First-principles data

compound	space group	case	method	remark	result	experiment
BN	P-6m2	at 3 GPa	rev-vdW-DF2	doubtful: two programs disagree under rev-vdW-DF2	mean lattice thermal conductivity at 300 K 282.4 W/(m K); lattice thermal conductivity across the c axis at 300 K 417.1 W/(m K); mean lattice thermal conductivity at 300 K with a single isotope of each element 338.2 W/(m K)	BN (cubic, F-43m) at ambient pressure: thermal conductivity 6 W/(cm K) (polycrystal); BN (hexagonal, P63/mmc) at ambient pressure: thermal conductivity 400 W/(m K) (in the basal plane, 298 K, bulk, approximate)
Ag3Au	P6_3/mmc	-	r2SCAN	-	density of states within about 0.4 eV of the Fermi level 0.268 states/eV per atom; highest zone-centre vibration of the computed cell 159.9 cm⁻¹; energy of mixing from Au and Ag in the P63/mmc structure -57.39 meV/atom	-
AgSnI3	P1	-	WC	doubtful	volume 34.9 Å³/atom	-
AgHfNbO5	C2/c	-	HSE06	-	volume 15.7 Å³/atom	-
LiAg2SbS4	I-4	-	SOGGA11	-	volume 25.7 Å³/atom	-
BeZn2Te3	P3m1	at 1 GPa	r2SCAN	without LO-TO splitting	top optical phonon 470 cm-1	-
ZrSiSe	P4/nmm	-	PBEsol	-	shear modulus (Hill average) 71.54 GPa; Young's modulus (Hill average) 175.8 GPa; elastic constant C11 231.1 GPa; elastic constant C12 77.58 GPa; elastic constant C13 81.39 GPa; elastic constant C33 105.4 GPa	-
CdHgZnTe3	Imm2	-	r2SCAN	-	lattice constant a 4.519 Å; lattice constant b 4.527 Å; lattice constant c 19.34 Å; density 6.387 g/cm³; mean distance to the nearest neighbour 2.752 Å	-
Ga2Al3N3P2	R3m	at 7.5 GPa	r2SCAN	without LO-TO splitting	top optical phonon 762 cm-1	-
MgYCuZn	F-43m	on the lattice of MgScCuZn	WC	-	density of states within about 0.2 eV of the Fermi level 0.477 states/eV per atom; mean Fermi velocity 5.269 10⁵ m/s	-
NaBeAs	P-6m2	-	mBEEF	-	volume 18.6 Å³/atom	NaBeAs (P63/mmc): volume 18.85 Å³/atom (diffraction)
TlSe-type TlInTe2	-	-	r2SCAN	without LO-TO splitting	top optical phonon 186 cm-1	-